r2SCAN predicts that a (1 0 0) slab of orthorhombic CaAgSb (Pnma) has a surface formation energy of 0.74 J/m2.

r2SCAN predicts that the (111) surface of cubic HfO2 (Fm-3m) has an ionization potential (IP) of 7.15 eV.

PBEsol gives Zr7In3N2 (Cmmm) an atomic volume of 18.5 Å^3/atom.

HSE06, as a correction to r2SCAN+rVV10 predicts that a (1 0 0) slab of orthorhombic SiSe (Pnma) has an IP_HSE06 of 4.57 eV and a depth of the HSE06 conduction band minimum below the vacuum level of 4.16 eV.

r2SCAN gives LiPrO2 (P21/c) an atomic volume of 12.7 Å^3/atom.

r2SCAN, calibrated predicts that hexagonal BaSn3O4 (P-62c) (element: Sn) has a ¹¹⁹Sn isomer shift of 2.47 mm/s.

r2SCAN+U predicts that CaV3O7 (Pnma) has a ΔG(*OH) of -0.23 eV.

phonons alone in r2SCAN, at 300 K gives fluorite-type CoSi2 a r2SCAN electron mean free path at 300 K of 11.0 nm.

r2SCAN gives a dilute Ho dopant in Ti2InN MAX phase a holmium heat of solution of -0.16 eV, a heat of solution of holmium at its solubility limit of 1.17 eV and a Ho solute misfit volume ΔV of 11.3 Å3.

r2SCAN+rVV10 gives akermanite Ca2MgSi2O7 an atomic volume of 12.6 Å^3/atom. In experiments on Ca2MgSi2O7 (P-421m), the volume is 12.93 Å³/atom (diffraction).

r2SCAN gives monoclinic Nb2O3 (C2/c) a ΔEf of -2.55 eV per atom.

RPBE predicts that tetragonal Hf5TaGe4 (P4/m) (slab: large) (remark: −2.59 eV on another face) has a *OH adsorption energy ΔE from RPBE of -2.119 eV.

r2SCAN gives Lu2OsIr3 (P63/mmc) a degree of current spin polarization (negative when minority-spin dominated) of 0.00 %, an ωp,min over all directions of 3.13 eV, a maximum directional plasma frequency ωp,max of 4.51 eV, a ρλ product of 12.9 10⁻¹⁶ Ω m², a ρλ figure of merit along the optimum axis of 8.8 10⁻¹⁶ Ω m² and a ρλ along the worst axis of 16.7 10⁻¹⁶ Ω m².

r2SCAN gives Cu8Os(BC2N2)(BC4N4)7(CN)N (P1) a ρ_calc of 2.12 g/cm^3, an energy above the lowest-energy combination of other phases of 544 meV per atom and a cohesive energy of 5.71 eV per atom.

r2SCAN predicts that orthorhombic Mg2CuZn (Cmcm) has a net spin moment of 0.00 Bohr magnetons per atom.

RPBE gives a (1 1 0) slab of L21 ScAg2In (remark: on (110), O next to Sc, H to Ag and Sc) a ΔE‡(H2O* dissociation, RPBE) of 0.62 eV, a H2O dissociation TS energy (RPBE) of -0.04 eV and a final-state energy EFS for H2O dissociation (adjacent fragments, RPBE) of -1.40 eV.

r2SCAN gives rhombohedral Bi2GeS4 (R-3m) a DOS effective mass of electrons mde of 0.39 m0, a m*_DOS,h of 0.61 m0, an average hole effective mass (r2SCAN) of 0.40 m0, a minimum energy separation to the next conduction band for states near the CBM of 0.76 eV, an electron effective mass in the lightest direction of 0.19 m0 and a m*e along the heaviest axis of 2.92 m0.

HSE06 gives BiGaSe (Pnma) a computed band gap of 0.97 eV.

r2SCAN predicts that cubic MgCd3S4 (P-43m) has a ρ_calc of 4.13 g/cm^3, an energy above the lowest-energy combination of other phases of 10 meV per atom and a cohesive energy of 3.10 eV per atom.

r2SCAN predicts that tetragonal BaBi2Ta2O9 (I4/mmm) has a net spin moment of 0.00 Bohr magnetons per atom.

r2SCAN predicts that the (010) surface of Sn4OF6 (P212121) has an ionization potential (IP) of 5.77 eV.

the study of adsorption in HSE06 (starting from r2SCAN's structures) predicts that a (11-20) slab of zincite (ZnO) (slab: large) has an energy of adsorption of CO from the Heyd–Scuseria–Ernzerhof (HSE06) functional of -0.35 eV.

HSE06 predicts that orthorhombic Ba4Ti3O10 (Fmm2) has a ΔEf of -3.17 eV per atom.

r2SCAN gives the (201) surface of Sr8Al7 (P213) a vacuum work function of 2.66 eV.

r2SCAN predicts that Sr2HgIn3 (P3m1) has a ρ_calc of 6.70 g/cm^3, an energy above the lowest-energy combination of other phases of 29 meV per atom, a cohesive energy of 2.46 eV per atom and a density of states at the Fermi energy of 0.47 per eV per atom.

r2SCAN gives a neutral O vacancy in FeB2O4 (C2/c) (O-rich) an E_f of 5.93 eV.

r2SCAN gives orthorhombic CuAlTeS (I2_12_12_1) a r2SCAN electronic dielectric constant of 7.43.

r2SCAN gives In2Te2S (Imm2) a bulk modulus of 20 GPa.

r2SCAN+rVV10 gives the (111) surface of B33 HfPt (Cmcm) a surface formation energy of 2.02 J/m2.

r2SCAN+D4 predicts that monoclinic GeAs has an energy of exfoliation of 16.6 meV Å⁻².

r2SCAN gives CdSnSbAs (Cc) a ρ_calc of 5.63 g/cm^3, an energy above the lowest-energy combination of other phases of 11 meV per atom, a cohesive energy of 2.57 eV per atom and a density of states at the Fermi energy of 0.00 per eV per atom.

r2SCAN+U predicts that triclinic Ni8Co3Sn(PO4)8 (P1) has an atomic volume of 11.3 Å^3/atom.